{"compound": "barite (BaSO₄)", "method": "AM05", "volume [Å3/atom]": 14.6, "measured": "volume 14.46 Å³/atom (diffraction)"}
{"compound": "monoclinic Ca₄GdO₁₀B₃", "space_group": "Cm", "method": "HSEsol", "volume [Å3/atom]": 12.2, "measured": "volume 12.49 Å³/atom (diffraction)"}
{"compound": "CrB-type ScSi", "space_group": "Cmcm", "method": "AM05", "ΔE_f [eV/atom]": -0.91}
{"compound": "monoclinic B₄C", "space_group": "Cm", "system": "based on the r2SCAN crystal structure", "method": "r2SCAN0", "calculated smallest direct band-gap energy E_g,dir [eV]": 4.98, "measured": "B4C (icosahedral, R-3m): band gap 2.0 eV"}
{"compound": "tetragonal AlNdGe", "space_group": "I4₁md", "method": "rev-vdW-DF2", "longitudinal elastic wave velocity [km/s]": 5.02, "shear wave velocity [km/s]": 3.00, "Debye temperature [K]": 351}
{"compound": "skutterudite Fe₄CeP₁₂", "method": "rev-vdW-DF2", "a-axis length [Å]": 7.775, "measured": "a = 7.792 Å (filled skutterudite, X-ray diffraction)"}
{"compound": "olivine Co₂SiO₄", "method": "vdW-DF3-opt2", "remark": "in its own antiferromagnetic order", "magnetization M [Bohr magnetons per atom]": 0.00}
{"compound": "CdCl2-type NiI₂", "space_group": "R3̄m", "method": "PBE0", "static dielectric constant ε_0": 6.2, "measured": "static permittivity 6.2 (along c, infrared reflectivity)"}